formula	symmetry	system	theory	remark	net moment [μB/atom]	measured
hexagonal intermetallic EuMg2	P6/mmm, no. 191	-	N12	-	2.4	-
tetragonal scandium manganese silver carbide (Sc2MnAgC)	P4/mmm, no. 123	[001], [110] shear strain component = +1.5%	DFT-PBEsol	-	0.0	-
tetragonal intermetallic Fe4CoPdAu2	I4/mmm, no. 139	in the Fe4CoPdNi2 lattice	DFT-r2SCAN	-	1.6	-
hexagonal intermetallic TiCo7	P-6m2, no. 187	+1.5% biaxial (0001) strain at constant perpendicular cell length	DFT-r2SCAN	doubtful	1.2	-
rhombohedral Al2Cr5CN2	R-3m, no. 166	AFM stacking of FM (11-20) layers	DFT-r2SCAN	-	0.0	-
orthorhombic lead iron tantalum oxide (Pb2FeTaO6)	Pmm2, no. 25	under uniaxial strain of +2% in the [001] direction	DFT-r2SCAN	not the ground state	0.5	-
FeCoPd6	P4/mmm	-0.75% biaxial strain in the (001) plane	HSE03	-	1.0	-
rhombohedral bismuth vanadium chloride (BiVCl6)	R-3, no. 148	-	DFT-r2SCAN	-	0.2	-
monoclinic intermetallic Co3NiAl2	Cm, no. 8	+1.6% biaxial (100) strain at constant perpendicular cell length	DFT-PBEsol	-	0.5	-
CoSnF6	I4/m	spins alternating (101) planes	HISS	-	0.0	-
MnB	Cmcm	-1.6% biaxial strain in the (010) plane	PBEsol+SOC	-	0.8	unstrained MnB (Cmcm): saturation moment per atom = 0.77 μB (10 K, vibrating-sample magnetometry)
trigonal platinum ruthenium fluoride (PtRuF6)	P312, no. 149	-	DFT-HSE06	-	0.0	-